Calculated properties

With PET-OMat-S (machine-learned potential), we obtain for tetragonal BiLaS in P4/nmm (-1.6% biaxial strain in the (001) plane) a volume per atom of 27.4 Å^3/atom. With DFT (PBEsol), we obtain for monoclinic In2TlCsICl3 in Pm a volume per atom of 36.2 Å^3/atom. Calculations on CuPdAu7 in P-31m with PET-OMat-S (machine-learned potential) yield a volume per atom of 17.0 Å^3/atom. In experiments on C9H10N2 (P21), the volume is 9.33 Å³/atom (153 K, diffraction). With HSE06+D3, we obtain for C9H10N2 in P21 a volume per atom of 9.2 Å^3/atom.